Computed values

When TiNbO4 (Cmmm) is calculated with MACE-MPA-0 (machine-learned potential), the cell volume per atom is 12 Å³ per atom.
We ran DFT (r2SCAN) on WSO6 (P4mm) and found that its cell volume per atom is 12 Å³ per atom.
We ran DFT (r2SCAN) on Cd4S3Se (Pm) and found that its cell volume per atom is 26 Å³ per atom.
In experiments on unstrained LiNi2Sn (Fm-3m), the volume is 13.25 Å³/atom (diffraction). When LiNi2Sn (Fm-3m) ((110) plane strained biaxially by -2%) is calculated with PET-OMAD-S (machine-learned potential), the cell volume per atom is 13 Å³ per atom.
When MgGe2PbO5 (P3m1) is calculated with rVV10, the cell volume per atom is 15 Å³ per atom.
We ran MACE-MPA-0 (machine-learned potential) on ZrCr4N5 (R-3m) and found that its cell volume per atom is 9 Å³ per atom.
When Ge9Si (R3m) ((0001) plane strained biaxially by +1.2%) is calculated with DFT (LDA), the cell volume per atom is 22 Å³ per atom.
We ran DFT (r2SCAN) on GeSi7 (Pm) and found that its cell volume per atom is 20 Å³ per atom.
When Li4Cu2AgAl (R-3m) is calculated with DFT-PBEsol, the cell volume per atom is 14 Å³ per atom.
We ran PET-OMat-S (machine-learned potential) on TaNb3N4 (Pmm2) ((001) plane strained biaxially by +1.5%) and found that its cell volume per atom is 11 Å³ per atom.
We ran SevenNet-l3i5 (machine-learned potential) on NaAuRe2O8 (I-4) and found that its cell volume per atom is 15 Å³ per atom.
We ran rVV10 on HfGeTi2O8 (Pmm2) and found that its cell volume per atom is 11 Å³ per atom.